Compound; Symmetry; Case; Functional; Remark; Result; measured
Ti3Ge; No. 139; bismuth at the germanium position, substitution level 1/9; r2SCAN+SOC; doubtful: it includes the strain energy of another functional's geometry; ΔE_sub 1.56 eV; -
Sn5Ge3O8; No. 25; -; r2SCAN+rVV10; -; hole effective mass (harmonic mean over directions) 1.208 m0; -
Pt6Al3In5Si; No. 146; -; MACE-MPA-0 (machine-learned potential); -; ΔHf -0.57 eV atom⁻¹; -
BaGe2As2; P42mc; Te substituting for As, 1 in 16; HSE06 hybrid DFT; -; "calculated widest gap in the density of states around EF 0.611 eV; calculated occupied-unoccupied gap 0.000 eV"; -
La2InGe2; No. 127; -; MACE-MPA-0 (machine-learned potential); -; ΔHf -0.78 eV atom⁻¹; -
Pt7SnSb2; No. 139; -; rev-vdW-DF2; -; calculated bandgap 0.00 eV; -
TiBi; No. 129; -; PBEsol+DMFT; -; "largest long-lived d-shell local moment in the paramagnetic state 0.171 μ_B; largest unscreened (instantaneous) d-shell local moment 1.671 μ_B; quasiparticle mass enhancement factor m*/mb 1.181"; -
Ni3P(001) surface; No. 63; 6.6-Å-thick slab; r2SCAN meta-GGA; -; WF 3.93 eV; -
VMnRuCo(110) surface; No. 216; 8.2-Å-thick slab; r2SCAN meta-GGA; doubtful; "⟨dNN⟩ 2.472 Å; distance between the top and bottom atomic planes of the slab 6.660 Å; closest atom–atom distance 2.427 Å"; -
Pb2RuBiO6; -; (001) slab, roughly 8 angstroms thick, using the ordered phase's crystallographic axes, outermost lead atoms replaced by strontium; HSE06 hybrid DFT; -; CBM depth below vacuum 2.17 eV; -
YFeF6; Fm-3m; -; DFT (PBEsol); -; "νH 0.322; polycrystalline longitudinal sound velocity 6.667 km/s; transverse wave speed cT in a polycrystalline solid 3.418 km/s; Debye temperature (elastic) 441.7 K"; -
Li4CuNBr2(100) surface; No. 71; 3.6-Å-thick slab; HSE06 hybrid DFT; -; calculated minimum direct band gap 2.963 eV; -
trilayer nickelate La4Ni3O8; -; -; r2SCAN meta-GGA; -; "unit-cell parameter a 3.930 Å; cell parameter along the c axis 26.32 Å"; a = 3.971, c = 26.106 Å (diffraction)
orthorhombic La2CoO4; -; neutral cobalt vacancy, 28-atom supercell; r2SCAN meta-GGA; -; "near-Fermi-level density of states (DOS, window half-width ≈ 0.4 eV) 0.040 states/eV per atom; spin polarisation near the Fermi level -74.24 %; net spin magnetisation per cell 7 μ_B; largest local spin magnetic moment μ_spin 2.504 μ_B"; -
Mg2CuTeO6; No. 1; neutral magnesium vacancy (5-fold site), relative to the pure elements, supercell of 30 atoms; r2SCAN meta-GGA; doubtful; ΔEf 8.51 eV; -
Ba3NiN2O; No. 123; arsenic at the oxygen position, substitution level 1/4; PBEsol+DMFT; -; "largest long-lived d-shell local moment in the paramagnetic state 0.430 μ_B; largest unscreened (instantaneous) d-shell local moment 1.094 μ_B"; -